Computed values

We ran r2SCAN meta-GGA on a neutral missing aluminum atom in Hf$_4$AlC$_3$ [P6$_3$/mmc] (Al-rich) and found that its E$_f$ is 3.0 eV.
When Ti$_5$Sn [Cmmm] is calculated with r2SCAN meta-GGA, the bulk modulus is 112 GPa.
When strontianite (SrCO$_3$) [Pnma] is calculated with r2SCAN meta-GGA, the atomic volume is 13 A^3/atom. Experimentally, it has a volume of 12.84 Å³/atom (diffraction).
We ran r2SCAN meta-GGA on a GdNi$_2$Zn$_3$(30-31) slab [P6/mmm] and found that its γ$_{surf}$ is 1.5 J m⁻².
We ran r2SCAN meta-GGA on Lu$_{16}$MgO$_{24}$ [R3] (no spin) and found that its theoretical smallest direct gap is 1.00 eV.
We ran r2SCAN meta-GGA on CdZn$_3$S$_4$ [I-42m] and found that its calculated density is 4.34 g/cc, its energy relative to the most stable decomposition products is 11 meV per atom and its E$_{coh}$ is 3.09 eV per atom.
We ran a fit to the RPA's screening (on r2SCAN's bands) on PbMg$_8$Hg$_3$S$_{12}$ [P1] and found that its inverse screening length μ is 1.18 Å⁻¹.
When Zn$_3$Te$_2$Se [Imm2] is calculated with r2SCAN meta-GGA, the calculated density is 5.53 g/cc, the energy relative to the most stable decomposition products is 15 meV per atom and the E$_{coh}$ is 2.56 eV per atom.
When a TiV$_3$C$_2$As$_2$(01-12) slab [P3m1] is calculated with DFT (PBEsol), the γ$_{surf}$ is 2.1 J m⁻².
We ran r2SCAN+rVV10, at 300 K with vibrations on V$_3$Ga$_2$N [P4$_1$32] and found that its r2SCAN volume at room temperature including vibrational effects is 11.78 A^3/atom.
When a GaAs(110) slab is calculated with r2SCAN meta-GGA (remark: on (110), C next to Ga, H to As), the energy barrier for CH$_4$ dissociation from the molecularly adsorbed state (r²SCAN) is 1.82 eV, the E$_a$(CH$_4$(g) dissociative adsorption, r2SCAN) is 1.736 eV, the final-state energy for CH$_4$ dissociation onto adjacent sites (r2SCAN) is 0.33 eV and the r²SCAN transition state energy for dissociative chemisorption of CH$_4$ is 1.74 eV.
When BiWSbO$_6$ [C2] is calculated with HSEsol, the ΔH$_f$ is -1.7 eV per atom.
When a Cd$_4$TeS$_3$(102) slab [I-42m] is calculated with r2SCAN+rVV10, the γ$_{surf}$ is 0.5 J m⁻².
We ran r2SCAN meta-GGA on a Pb$_4$TiO$_{10}$(012) slab [P-1] and found that its γ$_{surf}$ is 0.9 J m⁻².
When Zn2Si2AsP3 [C2] is calculated with r2SCAN+rVV10, the ΔH$_f$ is -0.4 eV per atom.
When a Mg$_2$HgTe$_3$(100) slab [Cmc2$_1$] is calculated with HSE06, as a correction to r2SCAN+rVV10, the IP_HSE06 is 6.01 eV and the E$_{vac}$ − E$_{CBM}$ (HSE06, most stable face) is 3.82 eV.
We ran r2SCAN+rVV10 on the (0001) surface of Pb2SbI [R-3m] and found that its valence band maximum below the vacuum level is 4.6 eV.
When a BaZr(AsO$_4$)$_2$(101) slab [C2/m] is calculated with r2SCAN meta-GGA, the valence band maximum below the vacuum level is 7.2 eV.
When Ge2P2S6 [R-3] is calculated with G0W0 from r2SCAN, the theoretical G0W0 band gap is 2.25 eV.
When a Nb$_4$CoSi(211) slab [P4/mcc] (no spin) is calculated with r2SCAN meta-GGA, the γ$_{surf}$ is 2.5 J m⁻².
When YSc$_{15}$Ge$_{16}$O$_{56}$ [R-3m] is calculated with r2SCAN meta-GGA, the theoretical energy band gap is 4.3 eV.
We ran r2SCAN meta-GGA on AgInCr4S8 [F-43m] and found that its magnetization M is 0.9 μB/atom.
When a sulfur interstitial in Rh$_7$B$_3$ [P6$_3$mc] is calculated with r2SCAN meta-GGA (remark: with one B atom pushed out of its site, with the framework broken), the interstitial sulfur binding energy is -0.81 eV.
We ran HSE06 hybrid DFT on Cu$_2$CdGeTeS$_3$ [Cm] and found that its theoretical energy band gap is 1.2 eV.